* monoclinic S3Se5Sn4 (Cm), biaxial ε∥ = +2%, (010) plane: HSE06@PBE computed smallest direct gap 0.990 eV
* TaPO5 (C2/c): HSE06@PBE computed smallest direct gap 5.573 eV
* tetragonal HfO8Si2Sn (I-4m2), lattice fixed to that of HfGeSi2O8: DFT (PBE) computed smallest direct gap 3.241 eV
* orthorhombic O5TiW (Pmn21), lattice fixed to that of HfWO5: DFT (PBEsol) computed smallest direct gap 1.547 eV
* hexagonal C2HfSi (P63mc): HSE06@PBE computed smallest direct gap 1.805 eV
* GaInSe2, isolated sheet: DFT (PBE) computed smallest direct gap 1.504 eV
* ScGaO3 (I4/mcm): r²SCAN+rVV10 computed smallest direct gap 2.957 eV
* trigonal MgO4Zn3 (P3m1), biaxial ε∥ = -0.5%, (0001) plane: HSE06@PBE computed smallest direct gap 2.879 eV [lab value: MgO4Zn3 (alloy, P63mc): band gap 3.83 eV (film, optical absorption)]